DFT results

Formula & Space group & System & Method & Remark & Result & lab value \\
\hline
MoSiC$_{2}$ & #186 & +1% biaxial strain in the (0001) plane & DFT (PBE) & - & strain normal to the (0001) plane -0.539 % & - \\
NaCl-type tin selenide & - & -2.4% biaxial strain in the (110) plane & DFT (PBEsol) & - & calculated band gap 0.00 eV & unstrained SnSe (orthorhombic layered (GeS type), Pnma): band gap 0.8 eV (single crystal, 300 K, optical reflectance) \\
Ca$_{2}$Ti$_{2}$MnO$_{8}$ & #12 & +1% biaxial strain in the (001) plane & DFT (PBEsol) & - & net moment 0.23 μB/atom & - \\
Na6AsBi & P-6m2 & - & DFT (PBE) & doubtful & shear modulus (Hill average) 10.01 GPa; Young's modulus (Hill average) 25.65 GPa; elastic constant C11 35.94 GPa; elastic constant C12 18.67 GPa; elastic constant C13 4.81 GPa; elastic constant C33 47.20 GPa & - \\
W$_{4}$Mo$_{3}$ & #42 & -1% uniaxial strain along [010] & DFT (PBEsol) & - & volume 15.5 Å³/atom & - \\
KBe$_{2}$BO$_{3}$F$_{2}$ & #155 & at 15 GPa & GW (G₀W₀@PBE) & - & calculated smallest direct gap 11.84 eV & KBe2BO3F2 (R32) at ambient pressure: optical gap 9.7 eV (7 K, lowest) \\
Ru$_{3}$IrO$_{8}$ & #65 & +1% biaxial strain in the (010) plane & DFT (PBE) & - & density of states within about 0.4 eV of the Fermi level 0.588 states/eV per atom; energy relative to the unstrained cell 3.954 meV/atom; mean in-plane stress, positive in tension 6.162 GPa & - \\
KGdSeTe & R3m & - & DFT (PBE) & - & energy of formation -1.58 eV/atom & - \\
CdSiN$_{2}$ & #160 & - & DFT (PBE) & - & volume 12.7 Å³/atom & - \\
Hg$_{2}$STe & #156 & -0.5% biaxial strain in the (0001) plane & PET-OMat-S (machine-learned potential) & - & lowest optical phonon at the zone centre (negative if imaginary) 24.72 cm⁻¹ & - \\
MgSn3O4 & I4mm & - & DFT (LDA) & - & calculated band gap 1.43 eV & - \\
beta-NbNO & - & +3% uniaxial strain along [001], other dimensions held & DFT (PBE) & - & mean distance to the nearest neighbour 2.013 Å; shortest distance from Nb to its first shell of neighbours 1.994 Å; longest distance from Nb to its first shell of neighbours 2.286 Å & - \\
fcc rhenium & - & - & rSCAN & - & elastic constant C44 219.9 GPa; Poisson's ratio (Hill average) 0.297; longitudinal speed of sound in a polycrystal 5.530 km/s; transverse speed of sound in a polycrystal 2.970 km/s; elastic Debye temperature 402.8 K & Re (P63/mmc): Poisson's ratio 0.29 (single crystal, Hill average of measured single-crystal constants), Debye temperature 415 K (calorimetric, low-temperature specific heat); Re (hcp, P63/mmc): longitudinal speed of sound 5360 m/s (293 K), transverse speed of sound 2930 m/s \\
Sc$_{4}$GeO$_{8}$ & #12 & - & DFT (LDA) & - & volume 11.4 Å³/atom & - \\
Cu & Fd-3m & - & rev-vdW-DF2 & - & density of states within about 0.2 eV of the Fermi level 0.331 states/eV per atom & - \\
CsCuH$_{2}$O$_{2}$ & #5 & - & DFT (PBEsol) & doubtful & hole mass (harmonic mean over directions) 6.079 m_e & - \\